LaScO3 in #156 by MACE-MPA-0 (machine-learned potential) → cell volume per atom 14.3 Å3/atom; vs experiment: LaScO3 (Pnma): volume 13.31 Å³/atom (diffraction)
In6GeS in #187, at 1 GPa by MACE-MPA-0 (machine-learned potential) → cell volume per atom 30.0 Å3/atom
Cs2ClBr in #123, biaxial ε∥ = +1.2%, (001) plane by PBE+D3(BJ) → energy relative to the unstrained structure 1.059 meV per atom, average in-plane normal stress (+ tensile, − compressive) 0.420 GPa
MgO2 in #166, strained +5.4% in shear between [1-100] and [0001] by PET-OMAD-S (machine-learned potential) → energy relative to the unstrained structure 5.447 meV per atom, shear stress component 3.239 GPa